First-principles data

Compound & Symmetry & System & measured & Functional & Result \\
\hline
Pt$_{2}$NiZn & Cmmm & - & - & LDA & calculated electronic band gap 0.00 eV \\
KBiIn2I5Cl & P1 & - & - & HISS & V/N 45.6 Å³ per atom \\
PtAgCu$_{3}$ & R3m & - & - & EAM (force field) & bulk modulus B$_{0}$ 141 GPa \\
Mg$_{2}$YSi$_{2}$ & P4/mmm & -1.6% biaxial strain in the (001) plane & - & HSE06 & V/N 19.5 Å³ per atom \\
MgY$_{2}$Rh$_{2}$ & Immm & at 3 GPa & - & r2SCAN & calculated electronic band gap 0.00 eV \\
CaTaO$_{3}$ & P4/mbm & - & - & HSE06 & C33 458.1 GPa; C44 49.99 GPa; highest zone-center phonon frequency of the computed cell 675.7 cm-1; Poisson's ratio (Voigt–Reuss–Hill average) 0.312; polycrystalline longitudinal elastic wave velocity v$_{l}$ 6.326 km/s; transverse acoustic velocity v$_{T}$ in polycrystalline form 3.305 km/s \\
Ti2NiAl3 & P3m1 & on the lattice of Ti2AgAl3 & - & r2SCAN & average DOS within approximately ±0.2 eV of the Fermi level 0.746 states/eV per atom \\
La$_{4}$TeSe$_{3}$Cl$_{4}$ & Fmm2 & - & - & rVV10 & highest zone-center phonon frequency of the computed cell 208.3 cm-1 \\
zinc germanate (Zn$_{2}$GeO$_{4}$) & I$\bar{4}$2m & - & Zn2GeO4 (R-3): band gap = 4.68 eV & LDA & calculated lowest direct band-gap energy E$_{dir}$ 2.257 eV \\
TaNiB$_{4}$ & Cmmm & - & - & HISS & average DOS within approximately ±0.4 eV of the Fermi level 0.219 states/eV per atom \\
LuHAt2 & P63/mmc & - & - & PET-MAD-S 1.6+D3(BJ) (machine-learned potential) & enthalpy of formation -1.12 eV/atom \\
AgZr$_{3}$ & I4/mmm & on the lattice of MgZr3 & - & LDA & average DOS within approximately ±0.2 eV of the Fermi level 1.148 states/eV per atom; Fermi velocity averaged over the Fermi surface 2.715 10⁵ m/s \\
strontium orthostannate (Sr$_{2}$SnO$_{4}$) & P2$_{1}$/m & - & Sr2SnO4 (Cmce): optical gap = 4.6 eV (roughly, at an unstated temperature, by optical absorption) & r2SCAN+rVV10 & calculated electronic band gap 3.10 eV \\
HfTiS4 & P2/m & - & - & r2SCAN+D3(BJ) & highest zone-center phonon frequency of the computed cell 368.7 cm-1 \\
NiCu$_{3}$In$_{2}$ & P$\bar{3}$m1 & +2.4% biaxial strain in the (10-10) plane & - & HSE06 & average DOS within approximately ±0.2 eV of the Fermi level 0.255 states/eV per atom; mean in-plane stress σ$_{∥}$ (positive = tensile) 2.606 GPa \\
Y$_{6}$Zn$_{3}$Al$_{2}$Ga & Immm & - & - & SevenNet-l3i5 (machine-learned potential) & bulk modulus B$_{0}$ 64 GPa \\